Calculated properties

## LiO (lithium oxide) in P$\bar{6}$m2, #187, neutral lithium vacancy defect (site 2 of 2), cell size N$_{atoms}$ = 48
DFT-HSE06 results
remark: doubtful: a missing or small moment may come from starting with too little spin, or none
calculated largest E$_{g}$ near the Fermi energy: 3.998 eV
calculated highest occupied to lowest unoccupied eigenvalue gap: 0.000 eV
observed: undoped LiO (P63/mmc): optical gap = 3.0 eV (powder, 295 K, UV/Vis diffuse reflectance)

## BaAu$_{3}$Si (barium gold silicide) in I4mm, #107, zinc substitutional on gold (9-fold site), site fraction 1/15
DFT-r2SCAN results
lattice constant a: 4.708 angstrom
c lattice constant: 10.18 angstrom
mean nearest-neighbor distance d$_{NN}$ of the dopant site: 2.501 angstrom
relative change in mean atomic volume: -0.267 %

## Mg-Ir-Pt-Sn compound Mg$_{4}$IrPtSn$_{2}$ in P$\bar{6}$m2, #187
WC results
electronic DOS in a window of about ±0.4 eV centered on the Fermi energy: 0.219 states/eV per atom

## Cu3AsS4 in P-43m, Mg substituting for As, 1 in 4
DFT-HSE06 results
remark: doubtful: it includes the strain energy of another functional's geometry
energy of substitution: -1.13 eV

## SrInN (strontium indium nitride) in P4/nmm, #129, (100) facet, 5.8 Å thick film
DFT-r2SCAN results
remark: doubtful: the gap is so narrow that the bands may be crossed or inverted
calculated min. direct gap: 0.642 eV

## Co2Sn3 in P63/mmc, (0001) surface, 18.9 Å film
OFR2 results
work function Φ: 4.20 eV

## La$_{2}$Pd$_{5}$Ge$_{2}$ (lanthanum palladium germanide) in P4/mmm, #123
DFT-PBEsol results
electronic DOS in a window of about ±0.4 eV centered on the Fermi energy: 0.479 states/eV per atom

## GeLa$_{4}$Sb, (001)-oriented slab, ~9 Å thick, indexed on the ordered crystal's axes
DFT-HSE06 results
work function Φ: 3.49 eV

## ordered Ga$_{0.75}$Al$_{0.25}$P$_{0.25}$As$_{0.75}$ in Pmm2, #25, neutral gallium antisite on the phosphorus site, supercell size: 32 atoms, reference: pure elements
mBEEF results
remark: doubtful: it includes the strain energy of another functional's geometry
E$_{f}$: 3.21 eV

## Mn-Fe compound Mn$_{3}$Fe$_{4}$ in R3, #146, copper substitutional on iron (site 2 of 2), site fraction 1/20
DFT-r2SCAN results
remark: doubtful
electronic DOS in a window of about ±0.4 eV centered on the Fermi energy: 0.754 states/eV per atom
spin polarization around the Fermi energy: -40.67 %
M$_{tot}$ per cell: 82.15 μB
maximum site-projected spin moment: 3.749 μB

## Zr$_{2}$Ge (zirconium germanide) in I4/mmm, #139
DFT-r2SCAN results
electronic DOS in a window of about ±0.2 eV centered on the Fermi energy: 0.573 states/eV per atom

## AsInO$_{4}$ in Cmcm, #63, neutral arsenic vacancy defect, supercell size: 36 atoms, reference: pure elements
DFT-r2SCAN results
E$_{f}$: 8.75 eV

## In6Sn7 in R-3m
MACE-MPA-0 (machine-learned potential) results
minimum optical phonon frequency ω$_{min}$ at the Γ point (imaginary modes negative): -36.48 1/cm

## Ga$_{2}$O$_{7}$Si$_{2}$ in C2/m, #12
DFT-r2SCAN results
volume: 10.4 Å^3/atom

## Ag$_{2}$CdGeSeTe$_{3}$ in Cm, #8, (010) facet, 4.4 Å thick film
DFT-PBEsol results
EA: 4.05 eV

## YNiGa2 in Cmcm
MACE-MPA-0 (machine-learned potential) results
bulk modulus B$_{0}$: 84 GPa

## cubic SbTi$_{3}$, tin substitutional on antimony, site fraction 1/8
r2SCAN+rVV10 results
electronic DOS in a window of about ±0.4 eV centered on the Fermi energy: 1.399 states/eV per atom

## Ag-Cu-Al compound AgCu$_{2}$Al$_{4}$ in R$\bar{3}$m, #166, neutral silver vacancy defect, supercell size: 28 atoms, reference: pure elements
r2SCAN+SOC results
E$_{f}$: 0.84 eV

## α-CN$_{2}$Sr, germanium substitutional on nitrogen (site 1 of 2), site fraction 1/16
DFT-HSE06 results
lattice constant a: 12.99 angstrom
cell parameter along the b axis: 3.995 angstrom
c lattice constant: 5.425 angstrom
mean nearest-neighbor distance d$_{NN}$ of the dopant site: 1.851 angstrom
relative change in mean atomic volume: 4.913 %

## Na-Li-Mg compound Na$_{9}$Li$_{6}$Mg in Pm$\bar{3}$m, #221, two widely spaced dopants
DFT-PBEsol results
remark: doubtful: the cells may differ in a second way, such as a distortion that only some of them made, so their differences needn't come from the stated change
energy change ΔE on forming the pair from isolated defects: -0.040 eV

## Co$_{2}$Sb$_{3}$ (cobalt antimonide) in R$\bar{3}$c, #167
DFT-PBEsol results
volume: 18.7 Å^3/atom

## AgAuS$_{2}$ (silver gold sulfide) in P2$_{1}$/c, #14, selenium substitutional on sulfur (3-fold site), 6.25% Se doping
DFT-HSE06 results
calculated largest E$_{g}$ near the Fermi energy: 1.121 eV
calculated highest occupied to lowest unoccupied eigenvalue gap: 1.121 eV

## Ti-Pt-Cu-Al compound Ti$_{2}$PtCuAl$_{2}$ in P$\bar{6}$m2, #187, (11$\bar{2}$0) facet, 4.3 Å thick film
DFT-PBEsol results
specific surface energy: 1.91 J m-2

## ScIrGa in Pnma, (001) surface, 3.7 Å film
DFT-PBEsol results
specific surface energy: 1.70 J m-2

## AuPd2InSn2 in P-3m1
DFT-PBEsol results
volume: 19.4 Å^3/atom

## HfS2, Ti substituting for Hf in a sheet, 25% Ti
sX-LDA results
EA: 5.57 eV

## VMoS2Te2 in Cm
TM results
net magnetic moment μ: 0.13 μB/atom

## La-Y-Ru-Pd compound LaYRuPd in F$\bar{4}$3m, #216, (110) facet, 4.9 Å thick film
DFT-HSE06 results
calculated E$_{g}$: 0.00 eV

## RuCo2Ni in P3m1, neutral Ru-on-Co antisite (next to 9 Co and 3 Ru), 36-atom cell, from the pure elements
DFT-PBEsol results
E$_{f}$: 0.07 eV

## BrCs$_{2}$N$_{3}$ in P4/mbm, #127
WC results
remark: doubtful: it includes the strain energy of another functional's geometry
E$_{form}$: -0.76 eV per atom

## BaMgAgGe$_{2}$ (barium magnesium silver germanide) in I$\bar{4}$m2, #119, indium substitutional on germanium, site fraction 1/18
optB88-vdW results
electronic DOS in a window of about ±0.4 eV centered on the Fermi energy: 0.278 states/eV per atom

## Zr4BN3 in Pm-3m, neutral N vacancy, 32-atom cell, from the pure elements
r2SCAN+SOC results
remark: doubtful
E$_{f}$: 3.79 eV